Calculated properties

DFT (PBEsol) gives cubic MgHfAu2 (Fm-3m) an incompressibility of 137 GPa. DFT (PBEsol) gives Ta3W2Nb (P4/mmm) an incompressibility of 232 GPa. Measurements on HfO2 (PbCl2 type, Pnma) find a bulk modulus of 340 GPa. PET-OMAD-S (machine-learned potential) gives monoclinic HfO2 (C2/m) an incompressibility of 178 GPa. DFT (PBEsol) gives Ca3PdAg2 (P4/mmm) an incompressibility of 48 GPa. DFT (PBEsol) predicts that hexagonal ZrAuGa (P6_3mc) has an incompressibility of 137 GPa. PET-OMAD-S (machine-learned potential) predicts that KNaAg2C4N4 (P2/m) has an incompressibility of 17 GPa. DFT-LDA gives tetragonal KGaO2 (I-42d) an incompressibility of 76 GPa. DFT (PBEsol) predicts that orthorhombic InAlB2Sb3P (Pmm2) has an incompressibility of 70 GPa. DFT (PBEsol) gives Rb3Sc2AlSb3H3 (R3) an incompressibility of 22 GPa. DFT (PBEsol) predicts that Sr2LuAsO6 (Fm-3m) has an incompressibility of 161 GPa. In experiments on ZnY (Pm-3m), the bulk modulus is 64.2 GPa (single crystal, from single-crystal elastic constants). PET-OMAD-S (machine-learned potential) predicts that B2 ZnY (Pm-3m) has an incompressibility of 59 GPa. DFT (PBEsol) gives tetragonal Cd2SePo (I-42d) an incompressibility of 43 GPa. MACE-MPA-0 (machine-learned potential) predicts that trigonal BaBePH (P3m1) has an incompressibility of 49 GPa. GFN1-xTB (tight binding) predicts that tetragonal ordered In0.2Ga0.8P (I-4m2) has an incompressibility of 72 GPa. PET-OMat-S (machine-learned potential) predicts that tetragonal ordered In0.625Ga0.375Sb (I-4m2) has an incompressibility of 38 GPa. DFT (r2SCAN) predicts that Fe8SbAs2P (Imm2) (remark: doubtful) has an incompressibility of 111 GPa. hybrid DFT (HSE06) gives Ca2AgMg (Amm2) an incompressibility of 26 GPa. GFN1-xTB (tight binding) predicts that tetragonal Pb4ZnTeSe4 (I4/m) has an incompressibility of 69 GPa. DFT (PBEsol) gives LaInO3 (P21/m) an incompressibility of 90 GPa. HISS gives tetragonal VRuCu2 (P4/mmm) an incompressibility of 210 GPa. SevenNet-l3i5+D3(BJ) (machine-learned potential) gives tetragonal Ba2YO3F (P4/nmm) an incompressibility of 76 GPa. hybrid DFT (HSE06) gives WPt (Pmma) an incompressibility of 332 GPa. EAM (force field) predicts that monoclinic CoPtAl5 (Cm) has an incompressibility of 107 GPa. rev-vdW-DF2 gives HfTaIn4 (P4/mmm) an incompressibility of 86 GPa.